DFT results

BEEF-vdW run on trigonal lanthanum gold antimonide LaAuSb (P3m1) finished: product of resistivity and electron mean free path in the ab plane = 24.23 10⁻¹⁶ Ω m², out-of-plane (c-axis) ρλ product = 16.25 10⁻¹⁶ Ω m²
HSE06+D3(BJ) run on monoclinic AgAsCO (P2₁/m) finished: calculated VBM–CBM gap = 2.12 eV
r2SCAN meta-GGA run on tetragonal HfZrCN (I4̄m2) finished: calculated VBM–CBM gap = 0.00 eV
PET-OMat-S (machine-learned potential) run on β-BiAsO₄, -0.5% biaxial strain parallel to (110) finished: volume = 13.0 Å3/atom [expt.: unstrained BiAsO4 (I41/a): volume = 12.58 Å³/atom (diffraction)]
HSE06 hybrid DFT run on L10 CdPd finished: average DOS within approximately ±0.2 eV of the Fermi level = 0.225 states/eV per atom, mean Fermi velocity ⟨vF⟩ = 12.36 10⁵ m/s
HSE06 hybrid DFT run on triclinic Sn₂CdZnP₃As (P1) finished: calculated direct gap Eg,dir = 1.125 eV, harmonic mean of the directional hole effective masses = 0.163 m0
SCAN+rVV10 run on hexagonal VZn₃ intermetallic (P6₃/mmc) finished: average DOS within approximately ±0.2 eV of the Fermi level = 0.342 states/eV per atom, maximum site-projected spin moment = 1.263 μ_B
r²SCAN+rVV10 run on rhombohedral Ga₃ScSe₂Te₄ (R3m) finished: D_calc = 5.869 g/cm³, mean NN distance = 2.734 Å, unit-cell edge length a = 3.937 Å, lattice parameter c = 58.33 Å, mean distance d_avg of the 6 nearest atoms from the Ga site = 2.775 Å
RS-DDH run on GaS (Pnnm), +2% uniaxial strain along [100], other dimensions held finished: calculated VBM–CBM gap = 2.67 eV [expt.: unstrained GaS (P63/mmc): band gap = 2.5 eV]
DD-r²SCANH run on ferroelectric LiNbO3 (R3c), -1.2% uniaxial strain along [0001] finished: calculated VBM–CBM gap = 5.70 eV [expt.: unstrained LiNbO3 (R3c): band gap = 4.0 eV (approximate)]
DFT-LDA run on CaS3 (Aea2) finished: volume = 20.5 Å3/atom
HSE12 run on AuBiTe2 (R-3m) finished: calculated VBM–CBM gap = 0.00 eV
GW (G₀W₀@PBEsol) run on beta-cristobalite SiO₂ (I4̄2d), [110]–[001] shear strain: +1.5% finished: calculated VBM–CBM gap = 8.83 eV [expt.: unstrained SiO2 (phase not stated): band gap = 9.0 eV (indirect)]
MACE-MPA-0 (machine-learned potential) run on tetragonal Hf₅Ni intermetallic (P4/mmm) finished: elastic stiffness c44 = 49.38 GPa, ν (Hill average) = 0.345, longitudinal wave velocity of the polycrystalline aggregate = 3.495 km/s, transverse wave speed cT in a polycrystalline solid = 1.700 km/s, θD^el = 208.9 K
PET-MAD-S 1.6 (machine-learned potential) run on KHCl2 (R-3m) finished: formation energy from the elements = -1.41 eV/atom
r2SCAN meta-GGA run on trigonal Ta₂Li₂SeS₃ (P3m1), ε_[11̄00] = +1.5%, uniaxial finished: static dielectric constant ε0 = 14.4
GGA-PBEsol run on orthorhombic GaNaSeTe (I2₁2₁2₁) finished: effective mass of electrons = 0.19 m0
GGA-PBEsol run on MgPt2Ni (Cmmm) finished: average DOS within approximately ±0.2 eV of the Fermi level = 0.992 states/eV per atom, mean Fermi velocity ⟨vF⟩ = 3.572 10⁵ m/s, GH = 81.39 GPa, isotropic Young's modulus in the Voigt–Reuss–Hill (VRH) scheme = 213.5 GPa, maximum site-projected spin moment = 0.041 μ_B, ν (Hill average) = 0.312
r2SCAN meta-GGA run on orthorhombic barium gallium oxide BaGa₂O₄ (Ama2) finished: effective mass of electrons = 0.38 m0
PBE0-1/3 run on trigonal AlBP₂ (P3m1), ε_[11̄00] = +1.5%, uniaxial finished: calculated direct gap Eg,dir = 3.161 eV
r²SCAN0 run on monoclinic cesium rubidium gold phosphide Cs₃RbAu₂P₂ (Pm), +3% biaxial strain parallel to (001) finished: calculated direct gap Eg,dir = 2.309 eV
DD-r²SCANH run on trigonal rubidium lead iridium hydride RbPbIrH₆ (P3m1), keeping the CsPbIrH₆ lattice finished: calculated direct gap Eg,dir = 3.825 eV
rigid-ion Morse (force field) run on cubic barium strontium oxide Ba₃SrO₄ (Pm3̄m) finished: volume = 19.9 Å3/atom
r2SCAN meta-GGA run on orthorhombic beryllium mercury cadmium selenide BeHgCdSe₃ (Imm2) finished: harmonic mean of the directional hole effective masses = 0.220 m0
MS0 run on tetragonal Mg₃BN₃ (P4/mmm), +0.8% biaxial strain parallel to (001) finished: E(ε) − E(0) = 0.966 meV/atom, direction-averaged in-plane stress σip (positive for tension) = 2.264 GPa
r2SCAN meta-GGA run on monoclinic Cu₂Y₂Zn₂As₃P (Cm) finished: formation energy from the elements = -0.83 eV/atom
Hartree-Fock run on rhombohedral Zn₄HgSe₂Te₃ (R3m), ε_[112̄0] = +2.4%, uniaxial finished: volume = 30.8 Å3/atom
MACE-MPA-0 (machine-learned potential) run on tetragonal tin platinum oxide SnPtO₄ (I4₁md) (remark: without LO-TO splitting) finished: highest Γ-point phonon frequency = 697 cm-1
MN15 run on monoclinic Hg₃MgS₂Te₂ (Pm), +0.8% biaxial strain parallel to (001) (remark: doubtful: the run may have ended in a false, metastable or unconverged electronic or spin state) finished: calculated direct gap Eg,dir = 0.311 eV
HSE06 hybrid DFT run on cubic lead aluminum tantalum oxide Pb₂AlTaO₆ (Fm3̄m), -3% biaxial strain parallel to (001) finished: calculated direct gap Eg,dir = 3.430 eV, E(ε) − E(0) = 23.10 meV/atom, direction-averaged in-plane stress σip (positive for tension) = -10.56 GPa
PET-MAD-S 1.6 (machine-learned potential) run on trigonal sodium hafnium nitride NaHf₂N₃ (P3̄m1), -0.5% biaxial strain parallel to (0001) finished: E(ε) − E(0) = 1.036 meV/atom, direction-averaged in-plane stress σip (positive for tension) = -2.594 GPa
MACE-MPA-0 (machine-learned potential) run on tetragonal FeCd₂Ag intermetallic (P4/mmm) finished: softest optical mode frequency at q = 0 (negative if unstable) = 65.48 cm-1